Calculated properties

strained cells' levels (r2SCAN, without spin-orbit coupling) gives BaP8 [P-1] a valence-band deformation potential of 0.8 eV.

r2SCAN+rVV10 predicts that CaIn<sub>2</sub>Te [I4/mmm] has a planar-surface α<sub>s</sub> of 35 %, a −ε′/ε″ (633 nm) of 0.84, a reflectance R at λ = 633 nm of 61 %, a visible light transmittance of a film 10 nm thick of 61 % and a reflectance contrast between polarisations at 633 nm of 51 points.

r2SCAN, for the best-conducting or the mean polarisation predicts that NiAsP [P213] (remark: above a zero of ε1 at 0.24 eV that is too damped to count) has a lowest plasmon energy (best-conducting or mean polarization) of 21.31 eV.

r2SCAN predicts that RhBi<sub>2</sub> [Pa-3] has an average volume per atom of 24.7 Å³/atom. In experiments on RhBi2 (P21/c), the volume is 24.14 Å³/atom (diffraction).

r2SCAN+rVV10 predicts that palladium diselenide [C2/c] has an average volume per atom of 20.4 Å³/atom. In experiments on PdSe2 (Pbca), the volume is 21.20 Å³/atom (diffraction).

HSE06 gives Mg<sub>2</sub>ZnO<sub>3</sub> [I4/mmm] a calculated direct band gap of 5.20 eV, a theoretical density of 4.75 g/cc and a decomposition energy (negative if stable) of 42 meV per atom.

r2SCAN+rVV10 predicts that lead carbonate [R3m] has a theoretical density of 6.95 g/cc, a decomposition energy (negative if stable) of 11 meV per atom and a cohesion energy of 5.39 eV per atom. When PbCO3 (Pnma) is measured, the cohesive energy is 2358.3 kJ/mol (298 K). When PbCO3 (cerussite, aragonite type, Pnma) is measured, the density is 6.55 g/cm³ (specific gravity).

r2SCAN+rVV10 gives KBaPS<sub>4</sub> [Pnma] a magnetic moment of 0.00 Bohr magnetons per atom.

r2SCAN+rVV10 gives TaV<sub>4</sub>Ru<sub>3</sub> [Im-3m] a magnetic moment of 0.00 Bohr magnetons per atom.

r2SCAN+rVV10 predicts that MgGa<sub>2</sub>I<sub>8</sub> [C2/m] has a magnetic moment of 0.00 Bohr magnetons per atom.

G0W0@r2SCAN predicts that ordered Na<sub>0.5</sub>Li<sub>0.5</sub>BeF<sub>3</sub> [C2/c] (gap: G0W0, wavelength: 157, thickness: 500) has a calculated G0W0 band gap used for the scissor correction of the spectrum of 13.38 eV.

r2SCAN+rVV10 predicts that Bi<sub>2</sub>O<sub>2</sub>(CN<sub>2</sub>) [Cmce] has an average volume per atom of 13.7 Å³/atom.

r2SCAN gives LaMgCd2 [Fm-3m] a magnetic moment of 0.00 Bohr magnetons per atom.

r2SCAN gives TcIr<sub>2</sub> [Cmcm] an average volume per atom of 14.1 Å³/atom.

optB86b-vdW predicts that WMoTe3Se [Pm] has a magnetic moment of 0.00 Bohr magnetons per atom.

HSE06 predicts that GaSeBr [Pnma] has a calculated direct band gap of 3.19 eV.